DFT results

## rhombohedral P2S2Se [R-3m, rhombohedral]
rev-vdW-DF2 results
hole effective mass mh* harmonically averaged over directions: 0.358 mₑ
G_Hill: 27.51 GPa
Hill Young's modulus EH: 68.29 GPa
C11: 125.5 GPa
C12: 45.79 GPa

## ZrTiVN3 [P-3m1], P-3m1 order with 33% unlike pairs
SevenNet-0 (machine-learned potential) results
volume: 10.3 Å³/atom

## cubic CoPt7 [Fm-3m, cubic], no spin
PBEsol results
lattice constant a: 7.739 Å
mass density: 20.42 g/cc
average distance from each atom to its closest neighbor: 2.736 Å

## monoclinic C4H8N2O3 [P2_1, monoclinic]
HSE06+D3 results
volume: 7.9 Å³/atom
experimental value: volume = 8.03 Å³/atom (90 K, diffraction)

## TiPd3Si5 [Imm2]
mBEEF results
N(E) within ~0.2 eV of EF: 0.341 states/eV per atom

## orthorhombic Ba2Cd4CoIr [Amm2, orthorhombic]
MS1 results
N(E) within ~0.2 eV of EF: 0.483 states/eV per atom
degree of spin polarisation around EF: -0.16 %
largest local spin magnetic moment μ_spin: 1.744 Bohr magnetons

## tetragonal Cs3O4Ru [I4/mmm, tetragonal]
PET-OMat-S (machine-learned potential) results
lowest zone-center optical phonon frequency (negative if imaginary): -92.13 cm⁻¹

## trigonal Al2GeMgO6 [P-3m1, trigonal], -0.8% biaxial strain in the (0001) plane
HSE06+D3 results
perpendicular strain ε⊥ along the (0001) normal: 0.700 %

## trigonal Ga8HfMn3 [P3m1, trigonal], at 6 GPa
BLYP results
N(E) within ~0.4 eV of EF: 0.470 states/eV per atom
degree of spin polarisation around EF: -0.62 %
largest local spin magnetic moment μ_spin: 3.377 Bohr magnetons

## rhombohedral Pd2Se3 [R-3m, rhombohedral]
TM results
remark: doubtful: it includes the strain energy of another functional's geometry
E_form: -0.21 eV per atom

## trigonal Ca2H2O3 [P-3m1, trigonal], -1.6% uniaxial strain along [11-20]
HSE06 results
electron effective mass: 0.50 mₑ

## rhombohedral CrHf4N5 [R-3m, rhombohedral]
PBEsol results
total magnetic moment per atom: 0.19 Bohr magnetons per atom

## rhombohedral CoGeSr2 [R3m, rhombohedral], -2% uniaxial strain along [0001]
r²SCAN results
N(E) within ~0.2 eV of EF: 1.007 states/eV per atom
E(ε) − E(0): 1.795 meV per atom
uniaxial stress (tension positive): -0.900 GPa

## ZrSe3 [Cmcm], -2% biaxial strain in the (010) plane
r2SCAN+D3(BJ) results
lattice constant a: 5.318 Å
cell length b: 19.27 Å
lattice constant c: 3.684 Å
mass density: 5.773 g/cc
average distance from each atom to its closest neighbor: 2.538 Å
distance from zirconium to the closest atom in its first coordination shell: 2.725 Å

## CaPdSi [P21/c]
HSE06 results
calculated E_gap: 0.00 eV

## rhombohedral AsInSeZn [R3m, rhombohedral], +1.5% biaxial strain in the (0001) plane
r²SCAN results
volume: 26.4 Å³/atom

## hexagonal Cu5Ta [P-62m, hexagonal]
MS-B86bl results
calculated E_gap: 0.00 eV

## 1T-PtS2 [P-3m1], +2% biaxial strain in the (10-10) plane
DSH results
calculated smallest valence-to-conduction band gap at the same k-point: 1.531 eV

## tetragonal Au6LaSi2 [P4/mmm, tetragonal], +0.8% biaxial strain in the (001) plane
r²SCAN results
perpendicular strain ε⊥ along the (001) normal: -1.189 %

## Sr2VO4 [I4/mmm], on the lattice of Sr2SiO4
HSE06 results
total magnetic moment per atom: 0.14 Bohr magnetons per atom

## C2Cl4N3P [Cmcm], +0.5% biaxial strain in the (001) plane
rev-vdW-DF2 results
electron effective mass: 4.88 mₑ

## trigonal Ag6Au3BiSn2 [P3m1, trigonal]
r²SCAN results
E_form: 0.06 eV per atom

## triclinic Rb2S4SeTe [P1, triclinic], +2.4% uniaxial strain along [001], other dimensions held
HSE06 results
electron effective mass: 0.82 mₑ

## hexagonal Cu2Mg3PtY3 [P-62m, hexagonal], at 8 GPa
OFR2 results
N(E) within ~0.2 eV of EF: 0.949 states/eV per atom